DFT results

Ca3Ga3TaSi2O14 (P321) | HSE06 hybrid DFT | mean atomic volume 12 Å3/atom [experiment: volume 12.35 Å³/atom (diffraction)]
LiCu2SbS4 (I-42m) | HSE06+D3 | mean atomic volume 19 Å3/atom
intermetallic TaZnGa2 (Cmmm) | r2SCAN meta-GGA | mean atomic volume 16 Å3/atom
magnesium hafnium oxide Mg2Hf5O12 (P1) | r2SCAN meta-GGA | mean atomic volume 11 Å3/atom
Y3Hg2Ga4Ge2 (P-3m1) | r2SCAN meta-GGA | mean atomic volume 22 Å3/atom
rubidium indium oxide RbInO2 (R-3m) | r2SCAN meta-GGA | mean atomic volume 16 Å3/atom
ScMg2BTe (P4/mmm) | r2SCAN+rVV10 | mean atomic volume 20 Å3/atom
TlScW2O8 (P2/c) | r2SCAN meta-GGA | mean atomic volume 14 Å3/atom
tantalum iridium aluminum antimonide TaIr2AlSb2 (I-42d) | r2SCAN+rVV10 | mean atomic volume 19 Å3/atom
BaSr2AlO4F (I4/mcm) | r2SCAN meta-GGA | mean atomic volume 15 Å3/atom
potassium lutetium telluride KLuTe2 (R-3m) | HSE06 hybrid DFT | mean atomic volume 35 Å3/atom
Zn5Se4S (R3m) | r2SCAN meta-GGA | mean atomic volume 22 Å3/atom
Mg15OsBr6Cl26 (C2/m) | r2SCAN+rVV10 | mean atomic volume 23 Å3/atom
Ga4Sb3As (I-42m) | r2SCAN+rVV10 | mean atomic volume 27 Å3/atom
SrTa4O11 (P6322) | r2SCAN meta-GGA | mean atomic volume 13 Å3/atom [experiment: volume 13.05 Å³/atom (295 K, diffraction)]
bismuth tantalum oxide BiTa3O9 (P2_1/m) | HSE06 hybrid DFT | mean atomic volume 13 Å3/atom
scandium manganese aluminum silicide Sc3Mn3Al7Si5 (P6_3/mmc) | r2SCAN meta-GGA | mean atomic volume 15 Å3/atom [experiment: volume 15.24 Å³/atom (299 K, diffraction)]
Ba2Ca(O2)3 (C2/c) | r2SCAN meta-GGA | mean atomic volume 15 Å3/atom
Ho6Ir5 (Immm) | r2SCAN meta-GGA | mean atomic volume 21 Å3/atom
intermetallic ScWMn2 (Fm-3m) | GGA-PBEsol | mean atomic volume 14 Å3/atom
PrBi8Fe7(BO3)16 (P1) | r2SCAN+U | mean atomic volume 11 Å3/atom
NaB4N4H (P2_1/c) | r2SCAN meta-GGA | mean atomic volume 11 Å3/atom
HgCdZn(SH)S2Cl (P3m1) | HSE06+D3 | mean atomic volume 21 Å3/atom
strontium ruthenium aluminum boride SrRu2Al2B (P4/mmm) | r2SCAN meta-GGA | mean atomic volume 17 Å3/atom
tantalum carbide Ta6C5 (Cmmm) | r2SCAN meta-GGA | mean atomic volume 12 Å3/atom
Y2CoIn (P4/mmm) | r2SCAN meta-GGA | mean atomic volume 23 Å3/atom
strontium magnesium antimonide Sr11Mg24Sb24 (R-3) | r2SCAN meta-GGA | mean atomic volume 31 Å3/atom
Be6PbGe5P12 (C2) | r2SCAN meta-GGA | mean atomic volume 18 Å3/atom
Ti4V2Ga2Ge4C3 (C2/c) | r2SCAN meta-GGA | mean atomic volume 14 Å3/atom
intermetallic MnNi2 (C2/m) | r2SCAN meta-GGA | mean atomic volume 11 Å3/atom
potassium copper zirconium selenide KCuZrSe3 (Cmcm) | GGA-PBEsol | mean atomic volume 23 Å3/atom
3C-GaP | r2SCAN meta-GGA | mean atomic volume 20 Å3/atom [experiment: volume 20.24 Å³/atom (diffraction)]